DFT results

AuGeAs (space group R3m, no. 160) by HLE16 => electron band mass 0.06 m0
Na2YSbS4 (space group P2/m, no. 10) by PBEsol => mean atomic volume 22.3 Å^3/atom
rhombohedral BiAlO3 (space group R3c), +6.75% shear strain between [1-100] and [11-20] by r2SCAN (remark: without LO-TO splitting) => highest optical phonon frequency at Γ 744 1/cm
AgGa (space group P-6m2, no. 187) by SevenNet-l3i5 (machine-learned potential) => mean atomic volume 17.7 Å^3/atom [measured: AgGa (Pm-3m): volume 15.94 Å³/atom (diffraction)]
InSbGeTe4 (space group R3m, no. 160), (0001) biaxial strain, ε = -1% by HSEsol+SOC => calculated E_g^dir 0.468 eV
Mg2CdSc6In3 (space group C2/m, no. 12), (100) biaxial strain, ε = +2.4% by PBEsol => DOS within ~0.4 eV of E_F 0.884 states/eV per atom, strain-induced change in total energy 6.217 meV atom⁻¹, avg. in-plane stress (+ = tension) 1.284 GPa
Pb4CdTe5 (space group I4/m, no. 87) by r2SCAN (remark: doubtful: the gap is so narrow that the bands may be inverted) => electron band mass 0.17 m0
CsRbHOCl (space group P1, no. 1), +1.5% biaxial strain in (001), no Poisson relaxation by HISS (remark: doubtful: the cell may not be fully relaxed; without LO-TO splitting) => highest optical phonon frequency at Γ 3953 1/cm
Y4AgGa (space group P4/mmm) by MACE-MPA-0 (machine-learned potential) => mean atomic volume 27.2 Å^3/atom
ordered Ba0.5Sr0.5Bi5 (space group C2/m, no. 12), [010], [100] shear strain component = +2.25% by PBEsol => lowest q = 0 optical phonon frequency ν_opt (minus sign if imaginary) 16.96 1/cm
MgZnSn2P3Sb (space group P1) by SevenNet-0 (machine-learned potential) => mean atomic volume 26.4 Å^3/atom
Li2PbF6 (space group P-31m) by r2SCAN (remark: without LO-TO splitting) => highest optical phonon frequency at Γ 516 1/cm
PbTa2O6 (space group C2/m) by HSE06 (remark: doubtful) => harmonic average of the effective mass of holes over crystal directions 0.705 m0
ordered LaHf0.5Zr0.5Ge (space group C2/m, no. 12) by r2SCAN => DOS within ~0.4 eV of E_F 1.175 states/eV per atom, max. Γ phonon freq. (computed cell) 193.6 1/cm, alloy formation enthalpy from the I4/mmm parent compounds LaZrGe and LaHfGe 1.050 meV atom⁻¹
FrPtO2 (space group Cmcm, no. 63) by HSE06 => DOS within ~0.4 eV of E_F 0.382 states/eV per atom
HfCoCuSi2 (space group I-4m2, no. 119) by MACE-MPA-0 (machine-learned potential) (remark: without LO-TO splitting) => highest optical phonon frequency at Γ 478 1/cm
ordered Zr0.75Hf0.25Zn (space group P4/mmm, no. 123) by PBEsol => calculated energy band gap 0.00 eV
Na2ThCl6 (space group P-31m, no. 162) by vdW-DF2 => heat of formation -2.33 eV atom⁻¹
ordered Cs0.5K1.5S (space group P-4m2, no. 115) by PBEsol => mean atomic volume 35.3 Å^3/atom
ordered CaZr0.5Ti0.5O3 (space group C2/m, no. 12), constrained to the Sr2ZrTiO6 lattice by r2SCAN+D3(BJ)-ATM => lowest q = 0 optical phonon frequency ν_opt (minus sign if imaginary) -52.19 1/cm, one-third of the trace of the high-frequency dielectric tensor 4.879, long-wavelength index of refraction (isotropic average) 2.209
WNi2 (space group Immm, no. 71) by SevenNet-0 (machine-learned potential) => polycrystalline shear modulus in the Voigt-Reuss-Hill approximation 67.61 GPa, Young's modulus (Voigt–Reuss–Hill average) 187.7 GPa, polycrystalline Poisson's ratio ν (Hill average) 0.388, v_L (polycrystal) 5.264 km/s, isotropic aggregate V_S 2.250 km/s, Debye characteristic temperature from elastic data 326.4 K
RbAuO2 (space group C2/m) by r2SCAN => strong-absorption edge at α = 10 × 10⁴ cm⁻¹ 3.479 eV, reflectance R at λ = 589 nm 15.08 %, index of refraction n for 589 nm light 2.269, absorption index k at 589 nm 0.031, index of refraction n for 193 nm light 1.757, absorption index k at 193 nm 0.963
Ta2AgBr12 (space group P-1, no. 2) by r2SCAN => DOS within ~0.4 eV of E_F 0.288 states/eV per atom
cubic barium zirconate, [110], [001] shear strain component = +1.5% by PET-MAD-S 1.6 (machine-learned potential) => strain-induced change in total energy 0.902 meV atom⁻¹, τ_shear 1.303 GPa